DFT results

| compound | symmetry | system | method | remark | result | measured |
|---|---|---|---|---|---|---|
| HfTaN | P4/nmm | Zr(Ta) center, on 1 of 8 sublattice sites | HSE06 | doubtful: it includes the strain energy of another functional's geometry | substitution energy 0.52 eV | - |
| ZrF4 | I4_1/amd | Ta(Zr) center, on 1 of 8 sublattice sites | DD-r2SCANH | - | calculated largest energy gap near the Fermi level 5.861 eV; calculated energy gap between occupied and unoccupied states 5.017 eV; net spin magnetic moment per cell 1 μB; highest spin moment of any atom 0.593 μB | - |
| MnFe2Co3 | P4/mmm | - | HSE06 | doubtful: it includes the strain energy of another functional's geometry | heat of formation -0.33 eV atom⁻¹ | - |
| Ti2TaSn | P4_2/mmc | Hf(Ti) center, on 1 of 16 sublattice sites | r²SCAN | - | a-axis length 5.245 Å; unit-cell edge length c 5.307 Å; mean dopant–neighbour distance over the 14 closest atoms 3.087 Å; relative change in volume per atom 0.802 % | - |
| Ta3W3Mo2 | Amm2 | - | SOGGA11 | - | DOS near EF (about ±0.4 eV) 0.567 states/eV per atom | - |
| ordered PtS0.5Se1.5 | P2_1/m | - | r2SCAN+D3(BJ) | - | a-axis length 5.263 Å; cell parameter along the b axis 7.352 Å; unit-cell edge length c 6.373 Å; density 8.876 g/cc; mean nearest-neighbour distance 2.451 Å; cell angle beta (conventional cell) 90.07 deg | - |
| BaAg12 | C2/m | Ag(i)^{×} center, 26-site supercell, μ_Ba at the Ba-rich limit | PET-OMAD-S (machine-learned potential) | - | E_form 1.23 eV | - |
| Ca3Pd2In3Ge | P-62m | (10-10) surface, d_slab = 13.1 Å | SevenNet-0 (machine-learned potential) | - | surface energy γ 0.62 J m⁻² | - |
| Sr6Se2TeS3 | Cm | - | HSE06 | - | density 4.161 g/cc; mean nearest-neighbour distance 3.068 Å; a-axis length 22.87 Å; cell parameter along the b axis 4.398 Å; unit-cell edge length c 7.640 Å; cell angle beta (conventional cell) 109.5 deg | - |
| Hg2Zn3Se4Te | Cm | Al substituting for Hg (site 2 of 2), 1 in 6 | vdW-DF2 | doubtful: it includes the strain energy of another functional's geometry | substitution energy -2.32 eV | - |
| La6AlSb2 | P-62m | (10-10) surface, 22.0 Å film | PBEsol | - | DOS near EF (about ±0.2 eV) 1.352 states/eV per atom | - |
| LaNi3Cu2 | P6/mmm | La(i)^{×} center, supercell size: 36 atoms | TM | - | DOS near EF (about ±0.4 eV) 0.602 states/eV per atom | - |
| WNi2Pt4Cu5 | Cm | - | r²SCAN | - | heat of formation -0.14 eV atom⁻¹ | - |
| HfTiVTa2C5 | Pm | - | HSE06 | - | volume 10.7 Å3/atom | - |
| FeP4 | - | thin (110)-oriented layer, thickness t ≈ 9 Å | r²SCAN | - | ionisation energy 5.53 eV | - |
| Y2Sc4Sn3O2 | I4/mmm | (101) surface, 4.3 Å film | MACE-MPA-0 (machine-learned potential) | - | surface energy γ 1.01 J m⁻² | - |
| TaNb4Si3 | I4/mcm | (101) surface, d_slab = 9.0 Å | PET-OMat-S (machine-learned potential) | - | surface energy γ 2.16 J m⁻² | - |
| Ga3S4 | I41/amd | - | HSE06 | - | DOS near EF (about ±0.4 eV) 0.229 states/eV per atom | - |
| Ba2WO5 | Pnma | Au(W) center, on 1 of 4 sublattice sites | HSE06 | - | calculated largest energy gap near the Fermi level 2.439 eV; calculated energy gap between occupied and unoccupied states 0.020 eV; net spin magnetic moment per cell 1 μB; highest spin moment of any atom 0.409 μB | undoped Ba2WO5 (Pnma): band gap = 3.9 eV (powder, UV-vis diffuse reflectance) |
| ordered Ge0.25Si0.75 | Pmm2 | Va(Si)^{×} center (next to 2 Ge and 2 Si), supercell size: 32 atoms | optB86b-vdW | doubtful: the moment doesn't fit the electron count, so bands are partly filled on this k-mesh | calculated largest energy gap near the Fermi level 0.347 eV; calculated energy gap between occupied and unoccupied states 0.000 eV | - |
| Pb3SnSSe3 | Cm | (010) surface, d_slab = 6.4 Å | PBEsol | - | ionisation energy 4.39 eV | - |
| ordered Mg0.5Hg0.5Te | I-42d | (110) surface, d_slab = 6.8 Å | PBEsol | - | surface energy γ 0.28 J m⁻² | - |
| FeIn2S4 | I-42m | S(i)^{×} center, supercell size: 35 atoms | r²SCAN | - | net spin magnetic moment per cell 20 μB; highest spin moment of any atom 3.381 μB | - |
| SrCa2Zn2 | P4/mbm | Ga(Zn) center, on 1 of 12 sublattice sites | r²SCAN | - | substitution energy -0.44 eV | - |